Calculated properties

Crystal; Space group; Case; Theory; Remark; Top optical phonon [cm-1]; lab value
α-Sn; Fd-3m; -; DFT-LDA; without LO-TO splitting; 187; Sn (alpha (diamond cubic), Fd-3m): highest zone-centre phonon 196.7 cm⁻¹ (film, 300 K, Raman mapping)
ScInGa2O6; P3m1; -; SevenNet-0 (machine-learned potential); without LO-TO splitting; 659; -
HfPtSi; F-43m; in the TiPtSi lattice; GGA-PBEsol; without LO-TO splitting; 319; -
ZnTe; P6_422; +0.75% isotropic strain within the (0001) plane; r²SCAN; without LO-TO splitting; 188; unstrained ZnTe (zinc blende, F-43m): highest zone-centre phonon 177 cm⁻¹ (single crystal, 300 K, off-resonance Raman)
CaSe2; I4/mmm; uniaxial strain ∥ [001]: +3%, transverse dimensions constant; r2SCAN+rVV10; without LO-TO splitting; 265; -
Li2PNO2; Cmc21; +3% biaxial strain in the (010) plane; r²SCAN; without LO-TO splitting; 1080; -
CuAu-ordered In0.5Ga0.5P; -; -; GGA-PBE; without LO-TO splitting; 326; In0.5Ga0.5P (alloy, F-43m): highest zone-centre phonon 372 cm⁻¹ (infrared transmission)
BiGa3N4; Pm; -; GFN1-xTB (tight binding); without LO-TO splitting; 533; -
InSb; Pa-3; -; CHGNet 0.3.0 (machine-learned potential); without LO-TO splitting; 104; InSb (F-43m): highest zone-centre phonon 179.5 cm⁻¹ (300 K, THz-TDS and far-FTIR reflectivity)
Li2CoCl4; Cmmm; -; GGA-PBE; without LO-TO splitting; 361; -
AlSc4InN6; C2/m; -; PET-OMAD-S (machine-learned potential); without LO-TO splitting; 634; -
YbNi2SiGe; I4mm; -; PET-OMat-S (machine-learned potential); without LO-TO splitting; 370; -
ordered Hf0.5Ti0.5O2; Pmc2_1; -; r²SCAN; without LO-TO splitting; 986; -
Ba2CaSi6; P-3m1; -; PET-OMat-S (machine-learned potential); without LO-TO splitting; 418; -
SnGe2S3; P-3m1; -; PET-MAD-S 1.6 (machine-learned potential); without LO-TO splitting; 233; -
BaSrHfTiO6; F-43m; -2.25% biaxial strain in the (001) plane, other dimensions held; GGA-PBEsol; without LO-TO splitting; 885; -
Mg2SiO4; P-3m1; uniaxial strain ∥ [0001]: +2%, transverse dimensions constant; rigid-ion Morse (force field); without LO-TO splitting; 879; unstrained Mg2SiO4 (Fd-3m): highest zone-centre phonon 834 cm⁻¹ (Raman)
Mn4PtNi5; P4/mmm; -; PET-OMat-S (machine-learned potential); without LO-TO splitting; 251; -
LaYSb2; P4/mmm; -; DFT-LDA; without LO-TO splitting; 171; -
hexagonal Gd2O3; P-3m1; -1.5% [1-100] uniaxial strain; GGA-PBEsol; without LO-TO splitting; 478; unstrained Gd2O3 (Ia-3): highest zone-centre phonon 569 cm⁻¹ (powder, Raman)
Li2PdO2; Immm; +3% biaxial strain in the (100) plane, other dimensions held; PET-OMat-S (machine-learned potential); without LO-TO splitting; 512; -
Bi2RuFeO6; R3; -; PET-OMat-S (machine-learned potential); without LO-TO splitting; 605; -
IrAl; Pm-3m; in the NiAl lattice; DFT-LDA; without LO-TO splitting; 400; -
BaSnHf2O6; Pmm2; -; MACE-MPA-0 (machine-learned potential); without LO-TO splitting; 689; -